According to LDA, hcp gold (P6_3/mmc) (-1.6% biaxial strain in the (11-20) plane) has an electronic density of states near the Fermi level (within about 0.2 eV) of 0.321 states/eV per atom and an average Fermi velocity of 11.91 10⁵ m/s.

At the PBE+D3 level, CdSnO3 (cadmium metastannate) (C2/m) shows a calculated smallest direct gap of 0.317 eV. Experimentally, CdSnO3 (Pnma) has a band gap of 3.0 eV (powder).

At the r²SCAN level, BaPt5 (P6/mmm) (+0.75% biaxial strain in the (0001) plane) shows an electronic density of states near the Fermi level (within about 0.2 eV) of 0.577 states/eV per atom, a ΔE vs. the undeformed cell of 1.342 meV/atom and an average in-plane stress (tensile positive) of 1.573 GPa.

According to r²SCAN, As4CdIn4O (R3m) has a mean atomic volume of 26.2 Å^3/atom.

At the PBE+D3(BJ) level, ordered InSe0.5S0.5 (P-6m2) (remark: without LO-TO splitting) shows a highest optical phonon frequency at Γ of 273 cm⁻¹.

According to PBE, ordered TaAs0.5P0.5 (Imm2) (+3% uniaxial strain along [010]) (remark: without LO-TO splitting) has a highest optical phonon frequency at Γ of 376 cm⁻¹.

At the PBEsol level, CaHfO6Sc2 (R-3) (at 3 GPa) shows an a-axis length of 5.496 Å, a length of lattice vector c of 14.75 Å, a ρ_calc of 5.223 g/cc, a mean nearest-neighbour (NN) spacing of 2.051 Å and a ⟨d_NN⟩ (Ca site, 6-fold coordination) of 2.306 Å.

According to PBEsol, ordered Al0.75In0.25N (I4/mmm) (remark: without LO-TO splitting) has a highest optical phonon frequency at Γ of 712 cm⁻¹.

At the HSE06@PBE level, a two-dimensional (2D) nanosheet of MoS2Te2W (+1.2% biaxial strain in its plane) shows a calculated VBM–CBM gap of 1.53 eV.

According to rigid-ion Morse (force field), GeO6Si2 (C2) (-2% uniaxial strain along [001]) has a mean atomic volume of 13.5 Å^3/atom.

At the r²SCAN level, C6MoSi2Ti3 (C2) (-2% biaxial strain in the (001) plane) shows a mean atomic volume of 11.9 Å^3/atom.

According to PBE, CoPt (C2/m) has a net magnetic moment μ of 1.13 μ_B/atom. Experiment gives CoPt (CuAu type, P4/mmm) a saturation moment per atom of 1 μB (0 K, ordered state).

At the optB88-vdW level, a two-dimensional (2D) nanosheet of S4SnTi (on the lattice of ZrSnS4) shows an IP of 6.75 eV.

At the LDA level, orthorhombic magnesium silicon nitride (Pna2_1) shows a calculated smallest direct gap of 4.772 eV. Measurements on MgSiN2 (Pna21) find a smallest direct gap of 6.35 eV (film, optical transmittance).

At the PBEsol level, CsGaOTe (Pmm2) shows an electronic density of states near the Fermi level (within about 0.2 eV) of 0.188 states/eV per atom and an average Fermi velocity of 9.098 10⁵ m/s.

At the LDA level, L12 Pt3Ag (Pm-3m) (+0.5% biaxial strain in the (110) plane) shows a mean atomic volume of 15.1 Å^3/atom. As measured, unstrained Pt3Ag (Pm-3m) has a volume of 14.83 Å³/atom (diffraction).